At the r²SCAN level, Mo2Al (P-3m1, #164) shows an a-axis lattice constant of 4.422 Å, a c of 2.714 Å, a density of 7.909 g/cm3, a mean nearest-neighbour (NN) spacing of 2.663 Å and a mean interatomic distance between molybdenum and its 14 nearest neighbouring atoms of 2.900 Å.

At the r²SCAN level, NaIrF6 (R-3, #148) (remark: doubtful: two programs disagree under PBEsol) shows an a-axis lattice constant of 5.182 Å and a c of 14.88 Å. In experiments on it, a = 5.37, c = 14.7 Å (powder XRD).

According to r²SCAN, 3R delafossite YCuO2 (-1% biaxial strain in the (11-20) plane) has an a-axis lattice constant of 3.514 Å, a c of 16.83 Å, a density of 5.059 g/cm3, a mean nearest-neighbour (NN) spacing of 1.914 Å, a shortest Y nearest-neighbour distance of 2.265 Å and a distance from Y to its farthest first-shell neighbor of 2.279 Å. In the lab, unstrained YCuO2 (3-layer polytype, R-3m) shows a = 3.53, c = 17.13 Å (powder).

At the r²SCAN level, Ti3Ir2CuGa2Al (Amm2, #38) shows an a-axis lattice constant of 2.980 Å, a unit-cell edge length b of 12.45 Å, a c of 7.156 Å, a density of 9.486 g/cm3 and a mean nearest-neighbour (NN) spacing of 2.569 Å.

According to HSE06, chalcopyrite CuInTe2 has an a-axis lattice constant of 6.250 Å, a c of 12.53 Å, a density of 5.885 g/cm3, a mean nearest-neighbour (NN) spacing of 2.662 Å and a mean interatomic distance between copper and its 4 nearest neighbouring atoms of 2.612 Å. In experiments on it, a = 6.195, c = 12.39 Å (chalcopyrite) and the density is 6.1 g/cm³ (chalcopyrite).

At the HSE06 level, Al8P5Sb3 (Pm, #6) (+2.25% biaxial strain in the (010) plane) shows an a-axis lattice constant of 6.773 Å, a unit-cell edge length b of 3.985 Å, a c of 14.36 Å, a density of 3.154 g/cm3, a mean nearest-neighbour (NN) spacing of 2.455 Å and a shortest Sb nearest-neighbour distance of 2.604 Å.

According to r²SCAN, MgScInS4 (Imma, #74) has an a-axis lattice constant of 7.534 Å, a unit-cell edge length b of 7.568 Å, a c of 10.73 Å, a density of 3.391 g/cm3 and a mean nearest-neighbour (NN) spacing of 2.501 Å.

According to r²SCAN, Sc2AsS (R-3m) has an a-axis lattice constant of 3.783 Å, a c of 18.52 Å, a density of 4.273 g/cm3 and a mean nearest-neighbour (NN) spacing of 2.672 Å.

At the r2SCAN+D3(BJ) level, W3MoS3Se5 (P3m1, #156) (+2% biaxial strain in the (0001) plane) shows an a-axis lattice constant of 3.312 Å, a c of 25.44 Å, a density of 7.823 g/cm3, a mean nearest-neighbour (NN) spacing of 2.482 Å, a shortest Se nearest-neighbour distance of 2.526 Å and a distance from Se to its farthest first-shell neighbor of 2.538 Å.

At the r²SCAN level, La2BiO2 (I4/mmm, #139) shows an a-axis lattice constant of 4.078 Å, a c of 14.25 Å, a density of 7.273 g/cm3, a mean nearest-neighbour (NN) spacing of 2.642 Å, a shortest O nearest-neighbour distance of 2.373 Å and a distance from O to its farthest first-shell neighbor of 2.373 Å. Measurements on it find a = 4.084 Å (powder).

At the r²SCAN level, SnSi3 (P3m1, #156) (-1% uniaxial strain along [0001]) shows an a-axis lattice constant of 4.031 Å, a c of 6.621 Å, a density of 3.617 g/cm3, a mean nearest-neighbour (NN) spacing of 2.414 Å, a shortest Si nearest-neighbour distance of 2.349 Å and a distance from Si to its farthest first-shell neighbor of 2.589 Å.

According to PBEsol, Mn2FeSi (Pmmm) (remark: doubtful) has an a-axis lattice constant of 2.814 Å, a unit-cell edge length b of 3.855 Å, a c of 3.917 Å, a density of 7.574 g/cm3 and a mean nearest-neighbour (NN) spacing of 2.386 Å.

At the r²SCAN level, InGa4P5 (R3m, #160) (-1% uniaxial strain along [0001]) shows an a-axis lattice constant of 3.924 Å, a c of 47.67 Å, a density of 4.300 g/cm3, a mean nearest-neighbour (NN) spacing of 2.362 Å, a shortest Ga nearest-neighbour distance of 2.335 Å and a distance from Ga to its farthest first-shell neighbor of 2.386 Å.

At the r²SCAN level, beta-GaN (-3% uniaxial strain along [111]) shows an a-axis lattice constant of 4.479 Å, a density of 6.194 g/cm3, a mean nearest-neighbour (NN) spacing of 1.923 Å, a shortest Ga nearest-neighbour distance of 1.923 Å, a distance from Ga to its farthest first-shell neighbor of 1.945 Å and an average strain perpendicular to the loading direction of 0.580 %. In the lab, unstrained GaN (3C, F-43m) shows a = 4.52 Å (298 K). In the lab, unstrained GaN (zincblende, F-43m) shows a density of 6.095 g/cm³.

According to PBEsol, Si5C3Ge2 (I-4m2, #119) (+0.8% biaxial strain in the (001) plane) has an a-axis lattice constant of 3.358 Å, a c of 24.67 Å, a density of 3.841 g/cm3, a mean nearest-neighbour (NN) spacing of 2.051 Å, a shortest C nearest-neighbour distance of 1.947 Å and a distance from C to its farthest first-shell neighbor of 1.960 Å.

According to r²SCAN, KNa2As (Immm) has an a-axis lattice constant of 5.185 Å, a unit-cell edge length b of 5.187 Å, a c of 7.332 Å, a density of 2.695 g/cm3, a mean nearest-neighbour (NN) spacing of 3.175 Å and a mean interatomic distance between arsenic and its 8 nearest neighbouring atoms of 3.176 Å.

At the r²SCAN level, cotunnite HfO2 (Pnma) (-1.2% biaxial strain in the (001) plane) shows an a-axis lattice constant of 5.474 Å, a unit-cell edge length b of 3.277 Å, a c of 6.533 Å, a density of 11.93 g/cm3, a mean nearest-neighbour (NN) spacing of 2.141 Å and a shortest Hf nearest-neighbour distance of 2.124 Å. Experimentally, unstrained HfO2 (phase not stated) has a density of 10.2 g/cm³.

According to r²SCAN, Pd2In3 (P-3m1, #164) (-1.6% biaxial strain in the (0001) plane) (remark: doubtful: the k-mesh, or the interpolation on it, may be too coarse) has an a-axis lattice constant of 4.475 Å, a c of 5.649 Å, a shortest In nearest-neighbour distance of 2.724 Å and a strain component in the direction normal to (0001) of 1.343 %. In the lab, unstrained Pd2In3 (D5_13 type, P-3m1) shows a = 4.53, c = 5.5 Å.

According to r²SCAN, ZrV5 (P2/m) has an a-axis lattice constant of 4.457 Å, a unit-cell edge length b of 3.077 Å, a c of 6.865 Å, a density of 6.451 g/cm3, a mean nearest-neighbour (NN) spacing of 2.529 Å and a mean interatomic distance between zirconium and its 14 nearest neighbouring atoms of 2.921 Å.

At the r²SCAN level, BeZnSeTe (P3m1, #156) (at 1.5 GPa) shows an a-axis lattice constant of 3.963 Å, a c of 6.526 Å, a density of 5.256 g/cm3, a mean nearest-neighbour (NN) spacing of 2.331 Å, a shortest Te nearest-neighbour distance of 2.437 Å and a distance from Te to its farthest first-shell neighbor of 2.610 Å.

According to r²SCAN, Ru4Al3In9 (P1) has an a-axis lattice constant of 6.935 Å, a unit-cell edge length b of 6.966 Å, a c of 6.971 Å, a density of 7.498 g/cm3, a mean nearest-neighbour (NN) spacing of 2.607 Å and a shortest In nearest-neighbour distance of 2.618 Å.

According to HSE06, MgZrTeO6 (P312, #149) has an a-axis lattice constant of 5.258 Å, a c of 4.533 Å, a density of 5.188 g/cm3, a mean nearest-neighbour (NN) spacing of 1.974 Å, a shortest Mg nearest-neighbour distance of 2.213 Å and a distance from Mg to its farthest first-shell neighbor of 2.213 Å.

At the HSE06 level, AgCNS (Pnnm, #58) shows an a-axis lattice constant of 7.162 Å, a unit-cell edge length b of 11.41 Å, a c of 4.253 Å, a density of 3.171 g/cm3 and a mean nearest-neighbour (NN) spacing of 1.544 Å. When it is measured, a = 7.043, b = 11.219, c = 4.083 Å (diffraction, on the paper's own axes). When AgCNS (C2/c) is measured, the density is 3.746 g/cm³.

According to r²SCAN, Mg3ZnO4 (C2/m, #12) (-1.5% biaxial strain in the (100) plane) has an a-axis lattice constant of 9.944 Å, a unit-cell edge length b of 2.939 Å, a c of 5.085 Å, a density of 4.589 g/cm3, a mean nearest-neighbour (NN) spacing of 2.082 Å and a shortest O nearest-neighbour distance of 2.074 Å.

At the PBEsol level, SrSnO3 (R-3c) shows an a-axis lattice constant of 5.754 Å, a c of 13.85 Å, a density of 6.380 g/cm3, a mean nearest-neighbour (NN) spacing of 2.145 Å and a mean interatomic distance between strontium and its 3 nearest neighbouring atoms of 2.488 Å. When SrSnO3 (orthorhombic, Pnma) is measured, the density is 6.56 g/cm³ (powder, X-ray density).

According to HSE06+D3, YTeBr (Pmmn, #59) (-1% biaxial strain in the (001) plane) has an a-axis lattice constant of 4.179 Å, a unit-cell edge length b of 6.018 Å, a c of 8.316 Å, a density of 4.707 g/cm3, a mean nearest-neighbour (NN) spacing of 2.874 Å and a shortest Y nearest-neighbour distance of 2.802 Å.

At the r²SCAN level, Pd5Zn (C2/m, #12) shows an a-axis lattice constant of 4.762 Å, a unit-cell edge length b of 8.248 Å, a c of 4.754 Å, a density of 11.29 g/cm3, a mean nearest-neighbour (NN) spacing of 2.729 Å and a mean interatomic distance between zinc and its 12 nearest neighbouring atoms of 2.743 Å.

At the HSE06+D3 level, PS (C2/c, #15) (at 4 GPa) shows an a-axis lattice constant of 9.189 Å, a unit-cell edge length b of 8.459 Å, a c of 8.254 Å, a density of 2.690 g/cm3, a mean nearest-neighbour (NN) spacing of 2.086 Å and a shortest P nearest-neighbour distance of 2.081 Å. Measurements on PS (α, C2/c) at ambient pressure find a density of 2.22 g/cm³. Measurements on PS (C2/c) find a = 9.771, b = 9.047, c = 8.746 Å (X-ray diffraction, on the paper's own axes).

At the r²SCAN level, SrMg2N2 (P-3m1, #164) (-1.5% uniaxial strain along [1-100]) shows an a-axis lattice constant of 3.573 Å, a c of 6.368 Å, a density of 3.839 g/cm3, a mean nearest-neighbour (NN) spacing of 2.253 Å, a shortest N nearest-neighbour distance of 2.137 Å and a distance from N to its farthest first-shell neighbor of 2.225 Å. Experimentally, unstrained SrMg2N2 (P-3m1) has a = 3.622, c = 6.359 Å.

At the HSE06 level, Mg2Cd3Te5 (R3m, #160) shows an a-axis lattice constant of 4.617 Å, a c of 56.40 Å, a density of 4.899 g/cm3, a mean nearest-neighbour (NN) spacing of 2.816 Å, a shortest Te nearest-neighbour distance of 2.800 Å and a distance from Te to its farthest first-shell neighbor of 2.844 Å.

At the HSE06 level, CsAu2PSe4 (I222, #23) (at 1.5 GPa) shows an a-axis lattice constant of 6.375 Å, a unit-cell edge length b of 8.291 Å, a c of 8.971 Å, a density of 6.119 g/cm3, a mean nearest-neighbour (NN) spacing of 2.454 Å and a mean distance between the cesium site and the 8 closest atoms of 3.666 Å.

According to r²SCAN, Ge2BiSbSe5 (Cm, #8) has an a-axis lattice constant of 12.87 Å, a unit-cell edge length b of 5.759 Å, a c of 9.090 Å, a density of 5.828 g/cm3, a mean nearest-neighbour (NN) spacing of 2.610 Å and a β (conventional cell) of 132.6 °.